First-principles data

[mBEEF] tetragonal AlNiHf4 (#124): density of states N(E) averaged over approximately EF ± 0.4 eV = 1.191 states/eV per atom
[DFT-r2SCAN] Al2LaGe2, (11-20)-oriented film, about 8 Å thick: density of states N(E) averaged over approximately EF ± 0.2 eV = 0.511 states/eV per atom
[DFT-HSE06] orthorhombic Mo10WTi3Ta2 (#47): calculated VBM–CBM gap = 0.00 eV
[MACE-MPA-0 (machine-learned potential)] rhombohedral Sn2Mn3Se2 (#166), Sb dopant on a Sn site (12-fold site), 1 in 8: substitution energy E_sub = 0.22 eV
[r²SCAN+D3(BJ)] monoclinic Hf3Se4Te2 (#12), neutral Hf-site vacancy (next to 6 Se), 27-atom cell: average displacement of first-nearest-neighbor atoms away from the defect site = 0.077 Å, maximum atomic displacement in the host lattice = 0.126 Å
[DFT-PBEsol] monoclinic PbAg2Br4 (#12), (110)-oriented surface, 12.7 Å film: conduction band minimum below the vacuum level = 3.61 eV
[GFN1-xTB (tight binding)] Ti4PdS8 (C2/m), neutral Pd interstitial, 26-atom cell: density of states N(E) averaged over approximately EF ± 0.4 eV = 1.862 states/eV per atom
[r²SCAN+SOC] hexagonal AgSc6Te2 (#189), neutral Ag-on-Sc antisite defect (4-fold site), 27-atom cell: density of states N(E) averaged over approximately EF ± 0.4 eV = 0.939 states/eV per atom
[PET-OMAD-S (machine-learned potential)] tetragonal AgPt6Zr (#123): V/N = 15.6 A^3/atom
[DFT-r2SCAN] trigonal CrMoC (#156), neutral Cr-on-Mo antisite defect, 27-atom cell: density of states N(E) averaged over approximately EF ± 0.4 eV = 0.716 states/eV per atom
[PET-OMat-S (machine-learned potential)] Ta3W3C2N4 (P3m1), neutral C vacancy (next to 6 W), 48-atom cell, from the pure elements: E_form = 1.74 eV
[HSE03] rhombohedral SnPb4S4Te (#160), (11-20)-oriented surface, 4.2 Å film: calculated VBM–CBM gap = 1.75 eV
[optB88-vdW] Zn2MgP2, (11-20)-oriented film, about 8 Å thick (on the ordered crystal's own axes): calculated VBM–CBM gap = 1.01 eV
[DFT-HSE06] hexagonal Ga3Nb3Ti7Sb3 (#189), neutral Ga-on-Sb antisite defect, 32-atom cell: density of states N(E) averaged over approximately EF ± 0.4 eV = 0.565 states/eV per atom
[SCAN+rVV10] orthorhombic CdCa2PSb (#36): formation energy per atom = -0.97 eV atom⁻¹
[r²SCAN+SOC] Sc6As4TeS (C2/m): V/N = 20.8 A^3/atom
[DFT-r2SCAN] alpha-tungsten: lattice parameter a = 3.173 Å, density = 19.11 g/cm^3, ⟨dNN⟩ = 2.748 Å, average nearest-neighbor distance around W (CN = 8) = 2.748 Å [observed: a = 3.165 Å (powder, X-ray diffraction standard value), density = 19.3 g/cm³ (bcc, wire)]
[r²SCAN+D3(BJ)-ATM] monoclinic YHOSe (#11) (remark: doubtful): harmonic average of the effective mass of holes over crystal directions = 0.854 m₀
[DFT-HSE06] GaAl4As5 (I-4m2): formation energy per atom = -0.59 eV atom⁻¹
[DFT-r2SCAN] tetragonal Y4AsTe3 (#139): density of states N(E) averaged over approximately EF ± 0.2 eV = 0.413 states/eV per atom
[DFT-HSE06] Ni4AuAgIn6 (P2/m), neutral Au-on-In antisite (next to 1 Ag, 1 Au, 3 In and 4 Ni), 36-atom cell, from the pure elements (remark: doubtful: it includes the strain energy of another functional's geometry): E_form = 0.67 eV
[DFT-r2SCAN] tetragonal SnGa3Pt4Ba2 (#115): density of states N(E) averaged over approximately EF ± 0.4 eV = 0.460 states/eV per atom
[DFT-PBEsol] trigonal Ni2CoFe (#164): polycrystalline longitudinal sound velocity = 6.097 km/s, aggregate shear-wave velocity VS = 3.185 km/s, elastic Debye temperature θD = 483.3 K
[HSE06+D3] trigonal AlGaSeS (#156), 2D sheet, 2 layers: calculated minimum direct band gap = 2.948 eV, harmonic average of the effective mass of holes over crystal directions = 3.652 m₀
[DFT-HSE06] VMoO5 (Cm), Se substituting for O (next to 1 Mo), 1 in 20 (remark: doubtful: it includes the strain energy of another functional's geometry): substitution energy E_sub = 3.30 eV
[BEEF-vdW] CaNiSi3 (I4mm), (100) surface, 4.0 Å film (remark: doubtful: it includes the strain energy of another functional's geometry): specific surface energy = 1.06 J/m^2
[DFT-r2SCAN] monoclinic Y6AsS5 (#12): density = 4.901 g/cm^3, ⟨dNN⟩ = 2.780 Å, lattice parameter a = 6.838 Å, unit-cell edge length b = 11.82 Å, lattice constant c = 6.832 Å, β angle of the conventional unit cell = 109.4 deg
[vdW-DF3-opt1] tetragonal In3Hf2Mg (#123), (110)-oriented surface, 4.4 Å film: work function φ = 4.14 eV
[PET-OMAD-S (machine-learned potential)] tetragonal Zn4Pd5Sc (#123): V/N = 14.4 A^3/atom
[mTASK] monoclinic PbLaO2Cl (#11), (010)-oriented surface, 8.2 Å film: VBM depth below vacuum = 4.95 eV
[MS0] tetragonal CuAu4Sr2Si3 (#115), neutral Cu-on-Au antisite defect (site 1 of 3), 30-atom cell: density of states N(E) averaged over approximately EF ± 0.4 eV = 0.344 states/eV per atom
[DFT-r2SCAN] tetragonal Ni2WTi3 (#123), (110)-oriented surface, 6.6 Å film: work function φ = 4.42 eV